Compound; Symmetry; Case; Functional; Remark; Result; experimental value
Ag2 As1 Mn2 S6 (110); C2/m; film thickness 5.1 Å; HSE12; not the ground state; magnetization M 0.82 μB/atom; -
Al3 Cu2 Pd1 Zr3; P31m; neutral Zr antisite on the Cu site, periodic cell with 27 atoms; DFT-r2SCAN; -; "avg. 1NN radial relaxation around the defect (+ outward, − inward) 0.080 Å; largest displacement of a host atom 0.205 Å"; -
Cu1 Sc1 Y1; P31m; neutral missing Y atom, 27-site supercell, all Δμ = 0 relative to the elemental phases; r²SCAN+D3(BJ); -; formation energy 3.05 eV; -
As2 Cs3 Ga1; C2/c; -; PBEsol+D3(BJ); -; volume 40.1 Å³ per atom; As2 Cs3 Ga1 (P21/c): volume = 40.30 Å³/atom (diffraction)
Ca2RuSi2; C2/m; (010) surface, 6.4 Å film; PET-MAD-S 1.6 (machine-learned potential); -; surface formation energy 1.33 J/m^2; -
Cs6 F2 O8 S1 Te1; F-43m; -; DFT-r2SCAN; doubtful: the cell and its end members may not have kept one structure; E_mix (ref. Cs3TeO4F and Cs3SO4F, both P-43m) 7.327 meV/atom; -
V2AgO6; P-1; (110) surface, 9.9 Å film; DFT-PBEsol; -; magnetization M 0.11 μB/atom; -
Ir1 La1 Sn1 (10-10); P-62m; film thickness 12.9 Å; DFT-PBEsol; -; average DOS within approximately ±0.2 eV of the Fermi level 0.729 states/eV per atom; -
Al4 Au3 Ca2 Mg1; C222; In atom occupying an Al lattice site (site 1 of 3), 1-in-12 replacement; r²SCAN+SOC; -; substitution energy 0.50 eV; -
V4 W5 (010); C2/m; film thickness 6.5 Å; r²SCAN+SOC; -; average DOS within approximately ±0.2 eV of the Fermi level 1.055 states/eV per atom; -
Al3 Mo1 Ti4; Cm; Si atom occupying an Al lattice site (next to 4 Al, 2 Mo and 6 Ti), 1-in-15 replacement; DFT-r2SCAN; -; "cell length a 9.898 Å; length of lattice vector b 9.176 Å; cell length c 2.826 Å; mean dopant–neighbour distance over the 12 closest atoms 2.794 Å; relative change in volume per atom -0.513 %"; -
In5GaAs3Sb3; Cm; neutral In vacancy (site 4 of 5), 36-atom cell; DFT-HSE06; -; theoretical E_gap (HOMO-LUMO) 0.000 eV; -